## Ge1 O8 Si2 Sn1 [Pmmm], +0.5% uniaxial strain along [010]
PBEsol results
volume: 9.4 Å³ per atom

## Al2 B2 Eu1 O7 [R-3c]
PBE+U results
volume: 14.4 Å³ per atom

## C2 Mo1 Si1 [P3m1], +3% biaxial strain in the (10-10) plane
r2SCAN+SOC results
volume: 12.1 Å³ per atom

## zinc-blende InP [F-43m], +2% biaxial strain in the (001) plane
GFN1-xTB (tight binding) results
volume: 27.1 Å³ per atom
expt.: unstrained InP (F-43m): volume 25.27 Å³/atom (diffraction)

## wurtzite GaAs [P6<sub>3</sub>mc]
LDA results
volume: 22.0 Å³ per atom
expt.: GaAs (F-43m): volume 22.59 Å³/atom (diffraction)

## InB2As3 [Fmm2]
LDA results
volume: 20.0 Å³ per atom

## Ca2 Ga1 In1 [Amm2]
rev-vdW-DF2 results
volume: 27.6 Å³ per atom

## NaScN2I2 [P4/mbm]
PET-OMat-S (machine-learned potential) results
volume: 29.9 Å³ per atom

## Nb3 O8 Ti1 [Immm]
PET-OMat-S (machine-learned potential) results
volume: 11.9 Å³ per atom

## C1 Ge1 S1 Sn1 [R3m]
PBE results
volume: 20.4 Å³ per atom

## hexagonal-diamond Ge [P6<sub>3</sub>/mmc]
PBE results
volume: 24.0 Å³ per atom
expt.: Ge (Fd-3m): volume 22.63 Å³/atom (298 K, diffraction)

## Ni1 Pt1 Si4 Ti2 [Pm]
PBE results
volume: 14.9 Å³ per atom

## rhombohedral KNbO3 [R3m]
PBE results
volume: 13.4 Å³ per atom
expt.: KNbO3 (P4mm): volume 12.98 Å³/atom (diffraction)

## S4 Se1 Sn5 [I4/mmm]
PET-OMat-S (machine-learned potential) results
volume: 25.6 Å³ per atom

## Co [Fm-3m], spins ferromagnetic
LDA results
volume: 10.1 Å³ per atom
expt.: Co (Fm-3m): volume 11.13 Å³/atom (291 K, diffraction)

## Ca2 I1 N1 [R-3m], -3% uniaxial strain along [11-20]
PBEsol+D3(BJ) results
volume: 20.9 Å³ per atom